Calculated properties

DFT (r2SCAN) gives tetragonal Ba3 O5 Si1 [No. 140] a volumetric mass density of 5.75 g/cm^3, a ΔE vs. competing phases of -5 meV atom⁻¹ and a cohesive energy (E_coh) of 5.92 eV atom⁻¹.

r²SCAN+rVV10 predicts that Sn2TeS [Pm] has a net magnetization of 0.00 μB per atom.

DD-RSH-CAM with spin-orbit coupling predicts that orthorhombic As1 Cu1 Ge1 S1 [No. 31] has a calculated bandgap of 1.00 eV.

the Bethe-Salpeter equation (on r²SCAN's bands) gives A-type Pr2O3 [P-3m1] a S_1 exciton binding energy (BSE) of 0.543 eV, a singlet–triplet exchange splitting of the lowest exciton of 167.9 meV, an oscillator strength f of the lowest-energy bright exciton, maximized over light polarization of 1.4 per nm³, a total oscillator strength per unit volume of the lowest-energy bright exciton of 0.465 per nm³, an E(first non-dark singlet) − E(S_1) of 110 meV and an energy of the first bright exciton relative to the lowest singlet exciton of 110 meV.

a model fitted to full electron-phonon transport (PBEsol, on bands fitted to HSE06's, with spin-orbit coupling) predicts that hexagonal Ba1 Ce1 N2 [No. 194] has a highest direction-averaged hole power factor (PF), modeled by a fit to full matrix elements of 9.3 μW/(cm K²).

hybrid DFT (HSE06) predicts that LaGeSbO6 [P312] has a calculated bandgap of 5.52 eV.

DD-r²SCANH with spin-orbit coupling gives trigonal O6 Sn1 Ti2 [No. 162] a calculated bandgap of 3.92 eV.

r²SCAN+rVV10 predicts that rhombohedral Ga1 O6 Sb1 Sr2 [No. 148] has a calculated bandgap of 2.37 eV. In the lab, Ga1 O6 Sb1 Sr2 (B-site ordered tetragonal double perovskite, I4/m) shows a band gap of 3.83 eV (powder, 300 K, diffuse reflectance).

r²SCAN+rVV10 predicts that rhombohedral ordered GeTe0.75Se0.25 [No. 160] has a r2SCAN Boltzmann-transport lattice thermal conductivity κ_l along the best-conducting direction at room temperature of 2.52 W m⁻¹ K⁻¹.

r²SCAN+rVV10 gives Bi2MgSe4 [R-3m] a formation energy of -0.72 eV atom⁻¹.

PBEsol-1/2 on O 2p and Zn 3d predicts that spinel ZnGa2O4 (shells: O 2p Zn 3d) has a PBEsol-1/2 direct–fundamental gap difference with corrected O-2p and Zn-3d states of 0.12 eV.

DFT (r2SCAN) predicts that the (31-2) surface of Sr2Ag3In [Cm] has an E_surf of 0.63 J/m^2.

DD-RSH-CAM with spin-orbit coupling predicts that tetragonal Cl4 F1 Pa1 [No. 87] has a calculated bandgap of 6.33 eV.

DFT (r2SCAN) predicts that the (103) tetragonal Os4 Pa1 Sc3 surface [No. 123] has an E_surf of 2.24 J/m^2.

linear response in r²SCAN gives tetragonal P3 Pd4 Pr2 [No. 119] an electron-phonon coupling strength of 0.21.

linear response in r²SCAN predicts that Tm2Zn17 [R-3m] has an electron-phonon coupling strength of 0.30.